Calculated properties

PBE predicts that beta-tin [I4₁/amd] (remark: without LO-TO splitting) has a top optical phonon of 117 cm-1. Experiment gives it a highest zone-centre phonon of 126.6 cm⁻¹ (β-Sn, Γ5 mode, zero-pressure value of fit to pressure data, Raman spectroscopy).

vdW-DF-cx predicts that ordered Hf₀.₅Ti₀.₅O₂ [I4̄m2] (at 20 gigapascals) (remark: without LO-TO splitting) has a top optical phonon of 767 cm-1.

PET-MAD-S 1.6 (machine-learned potential) predicts that ordered CoGa₀.₅Al₀.₅ [P4/mmm] (-1% biaxial strain parallel to (110)) (remark: without LO-TO splitting) has a top optical phonon of 398 cm-1.

PET-OMat-S (machine-learned potential) predicts that ordered Cs₀.₅Na₀.₅Au [P4/mmm] (remark: without LO-TO splitting) has a top optical phonon of 142 cm-1.

PBEsol gives anatase-type zirconia (uniaxially strained by +0.5% along [001]) (remark: without LO-TO splitting) a top optical phonon of 618 cm-1. As measured, unstrained ZrO2 (monoclinic, P21/c) has a highest zone-centre phonon of 757 cm⁻¹ (highest Raman-active mode, Raman spectroscopy).

MACE-MPA-0 (machine-learned potential) predicts that MgGeCSe [R3m] (remark: without LO-TO splitting) has a top optical phonon of 604 cm-1.

PBEsol gives hcp copper (-1% biaxial strain parallel to (0001)) (remark: without LO-TO splitting) a top optical phonon of 255 cm-1.

MACE-MPA-0 (machine-learned potential) gives the Ti-Ta-Nb-Ru compound TiTaNbRu₉ [P4mm] (remark: without LO-TO splitting) a top optical phonon of 197 cm-1.

LDA gives lanthanum fluoride [P3̄m1] (at 12 gigapascals) (remark: doubtful; without LO-TO splitting) a top optical phonon of 481 cm-1.

SevenNet-l3i5 (machine-learned potential) gives scandium gallium aluminum nitride (ScGa₂Al₂N₅) [R3m] (remark: without LO-TO splitting) a top optical phonon of 758 cm-1.

PBEsol gives sodium hydrosulfide [P2₁/m] (+1.8% shear deformation between [001] and [010]) (remark: without LO-TO splitting) a top optical phonon of 2499 cm-1.

PBE+D3(BJ) gives antimony telluride [R3̄m] (-0.5% biaxial strain parallel to (0001)) (remark: without LO-TO splitting) a top optical phonon of 170 cm-1. In experiments on unstrained Sb2Te3 (R-3m), the highest zone-centre phonon is 166.4 cm⁻¹ (Raman).